Mo2Ru3Ni (space group P-6m2), [11-20]–[1-100] shear strain: +2.25%; PBEsol; magnetic moment per atom: 0.0 Bohr magnetons per atom
MnPd2PtO6 (space group Cmmm), under biaxial strain of -0.75% in the (001) plane; HSE06; magnetic moment per atom: 0.5 Bohr magnetons per atom
MnFeAl2 (space group P4/mmm); r2SCAN (remark: doubtful: it relaxed to a cell whose proportions differ from the given one's by over 8%); magnetic moment per atom: 1.4 Bohr magnetons per atom [measured: MnFeAl2 (alloy, Pm-3m): saturation moment per atom = 0.44 μB (2 K, SQUID)]
Co4Al3Ge (space group P4/mmm), under biaxial strain of -2% in the (001) plane; LDA; magnetic moment per atom: 0.1 Bohr magnetons per atom
Ti2AlCu (space group P4/mmm), cell parameters taken from Ti2AlAg; r2SCAN; magnetic moment per atom: 0.5 Bohr magnetons per atom
ErFe2Si2 (space group I4/mmm), +2% biaxial strain in the (001) plane; HSE06; magnetic moment per atom: 1.0 Bohr magnetons per atom
TiVCo2As2 (space group P-4m2); r2SCAN; magnetic moment per atom: 0.2 Bohr magnetons per atom
LiSrCuF6 (space group P312); LDA; magnetic moment per atom: 0.2 Bohr magnetons per atom
TiFeNiAl (space group F-43m), (001) in-plane biaxial strain of +4.5%, no out-of-plane cell relaxation; PBEsol; magnetic moment per atom: 0.2 Bohr magnetons per atom
Cu2SnSiO6 (space group Pmm2), cell parameters taken from Cu2SnGeO6; r2SCAN+D3(BJ); magnetic moment per atom: 0.2 Bohr magnetons per atom
MgVO2 (space group C2/m), uniaxial [100] strain of +1%; HSE06; magnetic moment per atom: 0.0 Bohr magnetons per atom
AgMnInS3 (space group P1), (001) in-plane biaxial strain of +2%, no out-of-plane cell relaxation; HSE06; magnetic moment per atom: 0.0 Bohr magnetons per atom
FeCd2Ag (space group P4/mmm), under biaxial strain of +3% in the (001) plane; PBEsol; magnetic moment per atom: 0.6 Bohr magnetons per atom
CaFeO4 (space group I4_1/a); HSE06; magnetic moment per atom: 0.0 Bohr magnetons per atom
TaTiNi2Ge4 (space group P4mm), under an applied pressure of 10 GPa; SCAN; magnetic moment per atom: 0.2 Bohr magnetons per atom
NaMoGa2F6 (space group Fm-3m); PBEsol+SOC; magnetic moment per atom: 0.3 Bohr magnetons per atom
NiC2N2SeS (space group Cm); rVV10; magnetic moment per atom: 0.3 Bohr magnetons per atom
MnPb2 (space group I4/mcm); PBEsol; magnetic moment per atom: 0.0 Bohr magnetons per atom
VPtGa (space group P-62m); optB86b-vdW+SOC; magnetic moment per atom: 0.2 Bohr magnetons per atom
YOsH6 (space group R-3m); r2SCAN; magnetic moment per atom: 0.1 Bohr magnetons per atom
Mg3VO4 (space group P2/c); r2SCAN+rVV10; magnetic moment per atom: 0.0 Bohr magnetons per atom
FeHCl6 (space group C2/m), under an applied pressure of 2 GPa; rVV10; magnetic moment per atom: 0.0 Bohr magnetons per atom
NiCu2Al (space group F-43m), cell parameters taken from PtCu2Al; r2SCAN; magnetic moment per atom: 0.0 Bohr magnetons per atom
NiAgGaAl (space group F-43m), cell parameters taken from NiCuGaAl; optB88-vdW; magnetic moment per atom: 0.0 Bohr magnetons per atom
Mn3Pt (space group R-3m); HSE06 (remark: doubtful: the cells may be in different spin or electronic states, so their differences needn't come from the stated change); magnetic moment per atom: 2.9 Bohr magnetons per atom
Li2MoOF5 (space group Cm); vdW-DF2; magnetic moment per atom: 0.1 Bohr magnetons per atom
VFeSb (space group P63/mmc), +1.5% uniaxial strain along [1-100]; PBEsol (remark: doubtful); magnetic moment per atom: 0.2 Bohr magnetons per atom
TaIrCo4 (space group F-43m); PBEsol+SOC; magnetic moment per atom: 0.9 Bohr magnetons per atom
Fe2CoPd2Ni (space group P4mm); rVV10; magnetic moment per atom: 1.5 Bohr magnetons per atom
NiFBr (space group P21/m); HSE06; magnetic moment per atom: 0.7 Bohr magnetons per atom
SrHfCoAs2 (space group I-4m2); PBEsol; magnetic moment per atom: 0.2 Bohr magnetons per atom
full-Heusler MnCo2Al, under biaxial strain of -0.8% in the (001) plane; HSE12s; magnetic moment per atom: 1.9 Bohr magnetons per atom [measured: unstrained MnCo2Al (Fm-3m): saturation moment per atom = 1 μB]